SrTiO3 (Amm2) was studied in RPBE, where its mean electron mass equals 0.73 electron masses. In experiments on SrTiO3 (Pm-3m), the electron mass is 1.8 mₑ (roughly, a density-of-states mass, at light doping, below 9 K, from the electronic specific heat, on Nb-doped single crystals).

Rb3Cl2Br (P-3m1) was studied in r²SCAN, where its mean electron mass equals 0.36 electron masses.

Within LDA, InF3 (Pm-3m) is found to have a mean electron mass of 0.41 electron masses.

PbB2SiO6 (R-3) was studied in PBE, where its mean electron mass equals 1.45 electron masses.

ReO3-type AlF3 was studied in PBEsol, where its mean electron mass equals 0.56 electron masses.

Within PBE, Ba3ZrTi2O9 (Cmmm) (+0.8% uniaxial strain along [100]) (remark: doubtful: the result may have an error that comes from the set-up or the analysis) is found to have a mean electron mass of 0.65 electron masses.

Within MS2, Ga3AlAs4 (Pmm2) (-1% biaxial strain in the (100) plane) (remark: doubtful) is found to have a mean electron mass of 0.16 electron masses.

Within PBEsol, La2ScAlO6 (P4/mcc) is found to have a mean electron mass of 0.67 electron masses.

Within PBE, MgZn2In2O6 (R3m) (+2.4% equibiaxial strain in (0001), other strain components zero) is found to have a mean electron mass of 0.16 electron masses.

Within PBE+D3(BJ), GaBAsSb (R3m) is found to have a mean electron mass of 0.29 electron masses.

Pt2S3Se (P3m1) was studied in PBE+D3(BJ) (remark: doubtful: the gap is so narrow that the bands may be inverted), where its mean electron mass equals 0.27 electron masses.

Within PBEsol, K2Te (Fm-3m) is found to have a mean electron mass of 0.29 electron masses.